DFT results

- gamma′-NbCo₃, biaxial ε_∥ = -1%, (001) plane: PET-OMAD-S (machine-learned potential) volume per atom 11.4 Å^3/atom
- Ga3AlP4 (P3m1): r²SCAN volume per atom 20.3 Å^3/atom
- Nb2S5 (I4/mmm): SevenNet-l3i5 (machine-learned potential) bulk modulus B_0 53 GPa
- MnZrO₂Br₂ (Pmm2, No. 25): rev-vdW-DF2 (remark: doubtful) direction-averaged hole mass m_h (harmonic mean) 1.673 m₀
- SnGe₂Te₃ (P4/mmm, No. 123), at p = 2 GPa: r²SCAN relative change in volume ΔV/V_0 -3.637 %
- VSiO₄ (I4₁md, No. 109): r²SCAN volume per atom 8.8 Å^3/atom
- ScZn2Se3F (P-6m2), at 8 GPa: GGA-PBEsol volume per atom 15.9 Å^3/atom
- AgCuS2 (P21/c), +0.75% biaxial strain in the (001) plane: GGA-PBE volume per atom 19.9 Å^3/atom
- AgPd₂AuIn₂ (P3m1, No. 156), biaxial ε_∥ = +0.8%, (11-20) plane: PET-OMAD-S (machine-learned potential) volume per atom 17.1 Å^3/atom
- TiPtS₃Se, 2D slab: HSE03 (remark: doubtful) electron affinity χ 5.07 eV
- MnFePdNi (P4mm), +3.38% shear strain between [100] and [001]: GGA-PBEsol DOS within ~0.2 eV of E_F 0.731 states/eV per atom, mean magnitude of the group velocity on the Fermi surface 3.412 10⁵ m/s, electron spin polarization in an energy window around E_F -50.47 %, maximum atom-resolved spin moment 3.452 Bohr magnetons, total energy per atom referenced to zero strain 4.816 meV atom⁻¹, shear stress 3.645 GPa
- IrPtGeSi (Pm): GGA-PBE formation energy from the elements -0.55 eV/atom
- W₃MoSe₈ (Imm2, No. 44), (010) in-plane biaxial strain of +1.6%, no out-of-plane cell relaxation: MACE-MPA-0+D3(BJ) (machine-learned potential) total energy per atom referenced to zero strain 7.417 meV atom⁻¹, direction-averaged in-plane stress σ_ip (positive for tension) 3.486 GPa
- Sr₂ZrSnO₆ (P4/mbm, No. 127): r²SCAN cell length a 5.747 Å, c lattice constant 8.260 Å, crystal density 5.858 g cm⁻³, mean distance to the closest neighbouring atom 2.175 Å, minimum pair distance r_min around Sn sites 2.045 Å
- GaAl₅PAs₅ (P3m1, No. 156), biaxial ε_∥ = -2.25%, (0001) plane: GGA-PBE volume per atom 18.0 Å^3/atom
- rhombohedral BiAlO₃, +2.4% uniaxial deformation along [0001], cell otherwise fixed: vdW-DF2 computed minimum direct band gap 3.194 eV
- plumbous iodide, 2D slab, ε_biax = -1% in plane: PBE0@PBE IP 7.08 eV
- Li₂AsBiO₆ (R3, No. 146): mBJ electron effective mass m* 0.75 m₀
- MnPdF₄ (Cmmm, No. 65): GGA-PBEsol formation energy from the elements -1.70 eV/atom
- PbGeSe₂ (P4/mmm, No. 123), in the CdPbSe₂ lattice: GGA-PBE mean distance to the closest neighbouring atom 2.990 Å, average Ge-site bond length (6 nearest neighbors) 2.993 Å
- Li₂CoMn₃O₈ (R3m, No. 160), biaxial ε_∥ = -0.5%, (0001) plane: GGA-PBEsol lattice strain Δd/d_0 of the (0001) planes 0.411 %
- ReSSe (P63mc): r²SCAN DOS within ~0.2 eV of E_F 0.703 states/eV per atom
- CdHgS2 (Cm): PET-OMat-S (machine-learned potential) formation energy from the elements -0.38 eV/atom
- 4H-SiC (P63mc), -0.8% biaxial strain in the (11-20) plane: GGA-PBEsol direction-averaged hole mass m_h (harmonic mean) 0.633 m₀, total energy per atom referenced to zero strain 2.667 meV atom⁻¹, direction-averaged in-plane stress σ_ip (positive for tension) -4.468 GPa [expt.: unstrained SiC (4H, P63mc): hole mass = 1 m_e (300 K)]
- cubic Ag2O (Pn-3m): r²SCAN (remark: without LO-TO splitting) highest Γ-point phonon frequency 549 1/cm [expt.: highest zone-centre phonon = 540 cm⁻¹ (powder, 300 K, far-infrared absorption)]
- Mg₂Hf₃O₈ (P6₃mc, No. 186): GGA-PBE crystal density 7.206 g cm⁻³, mean distance to the closest neighbouring atom 2.060 Å, cell length a 6.334 Å, c lattice constant 9.447 Å, average Hf-site bond length (6 nearest neighbors) 2.099 Å
- Al₂PAs (Pm, No. 6), +1.6% uniaxial deformation along [010], cell otherwise fixed: RPBE computed minimum direct band gap 1.462 eV
- CoGa₃ (P4₂/mnm, No. 136), uniaxial strain ε = -0.5% along [001]: LDA (remark: doubtful: the average over energy may be far from the value at the Fermi level itself, and can even change the other way) DOS within ~0.4 eV of E_F 0.339 states/eV per atom
- chromium oxide bromide, 2D slab, ε_biax = +3% in plane: GGA-PBE maximum atom-resolved spin moment 2.597 Bohr magnetons
- NaAgTaNbO6 (R3): GGA-PBE electron effective mass m* 1.99 m₀
- lanthanum lutetium oxide (P3m1, No. 156), biaxial ε_∥ = +1%, (0001) plane: MACE-MPA-0+D3(BJ) (machine-learned potential) volume per atom 14.4 Å^3/atom
- InAl₂P₂As (Imm2, No. 44): GGA-PBEsol volume per atom 22.8 Å^3/atom